{"compound": "YInN2", "space_group": "P21/m", "system": "+3% biaxial strain in the (010) plane", "method": "HSE06@PBE", "calculated energy gap [eV]": 1.2}
{"compound": "K2NiF4-type strontium orthostannate", "space_group": "I4/mmm", "system": "+1.5% biaxial strain in the (001) plane", "method": "HSE06@PBE", "calculated energy gap [eV]": 4.0, "experiment": "unstrained Sr2SnO4 (Cmce): optical gap = 4.6 eV (roughly, at an unstated temperature, by optical absorption)"}
{"compound": "ordered ZnS0.8Se0.2", "space_group": "I-4m2", "system": "+2.4% biaxial strain in the (001) plane, other dimensions held", "method": "mBJ", "calculated energy gap [eV]": 3.3}
{"compound": "aluminum nitride", "system": "on the lattice of GaN", "method": "PBEsol0", "calculated energy gap [eV]": 5.3, "experiment": "unstrained AlN (wurtzite, P63mc): band gap = 6.0 eV (300 K)"}
{"compound": "TlAg3Se2", "space_group": "C2/m", "method": "HSE06@PBE", "calculated energy gap [eV]": 1.1}
{"compound": "ordered Al1.5Ga0.5O3", "space_group": "Cm", "system": "-4.5% biaxial strain in the (010) plane", "method": "HSE06@PBE", "calculated energy gap [eV]": 6.2, "experiment": "Al1.5Ga0.5O3 (alloy, R-3c): band gap = 7.88 eV (film, XPS energy-loss onset)"}
{"compound": "AlB2As3", "space_group": "P-6m2", "system": "at 6 GPa", "method": "optB88-vdW", "calculated energy gap [eV]": 0.0}
{"compound": "Zn3HgS2Se2", "space_group": "Cm", "method": "GLLB-SC", "calculated energy gap [eV]": 1.5}
{"compound": "ScNbS4", "space_group": "P2/m", "system": "+2.25% biaxial strain in the (100) plane, other dimensions held", "method": "rev-vdW-DF2", "calculated energy gap [eV]": 0.0}
{"compound": "NaInSe2", "space_group": "R-3m", "system": "+1.2% uniaxial strain along [1-100]", "method": "HSE06@PBE", "calculated energy gap [eV]": 1.8}
{"compound": "L12 Pt3Mn", "system": "no spin", "method": "GGA-PBE", "calculated energy gap [eV]": 0.0}
{"compound": "HfS2", "space_group": "P63/mmc", "method": "PBEsol0", "calculated energy gap [eV]": 1.4, "experiment": "HfS2 (P-3m1): band gap = 1.9 eV"}
{"compound": "Zr3GeO8", "space_group": "I-42m", "system": "-0.8% biaxial strain in the (001) plane", "method": "HSE06@PBE", "calculated energy gap [eV]": 6.1}
{"compound": "MnFe2Ni3", "space_group": "P4/mmm", "system": "-0.5% biaxial strain in the (001) plane", "method": "GGA-PBEsol", "calculated energy gap [eV]": 0.0}
{"compound": "NbWS4", "space_group": "Cm", "system": "+2.4% biaxial strain in the (100) plane", "method": "PBEsol+SOC", "calculated energy gap [eV]": 0.0}
{"compound": "ordered Sn0.375Si0.125Ge0.5", "space_group": "P-43m", "system": "+1.6% biaxial strain in the (001) plane, other dimensions held", "method": "GGA-PBE", "calculated energy gap [eV]": 0.0}
{"compound": "argutite (germanium dioxide)", "method": "HSE", "calculated energy gap [eV]": 3.1, "experiment": "band gap = 4.6 eV (rutile, single crystal, spectroscopic ellipsometry)"}
{"compound": "NbRuN2", "space_group": "P-6", "method": "DFT-LDA", "calculated energy gap [eV]": 0.0}
{"compound": "Si5C2Ge3", "space_group": "I-4m2", "system": "+3% biaxial strain in the (001) plane", "method": "GGA-PBEsol", "calculated energy gap [eV]": 0.0}
{"compound": "WReSSe3", "space_group": "P3m1", "method": "MS2", "calculated energy gap [eV]": 0.0}
{"compound": "ScB5P6", "space_group": "Amm2", "method": "rev-vdW-DF2", "calculated energy gap [eV]": 0.0}
{"compound": "SnBiSbSe4", "space_group": "R3m", "system": "-2% uniaxial strain along [0001]", "method": "GGA-PBEsol", "calculated energy gap [eV]": 0.0}
{"compound": "Al2NP", "space_group": "P-3m1", "method": "DFT-LDA", "calculated energy gap [eV]": 0.0}
{"compound": "ordered K0.5Na1.5Ga3", "space_group": "I4mm", "system": "at 3 GPa", "method": "DFT-LDA", "calculated energy gap [eV]": 0.0}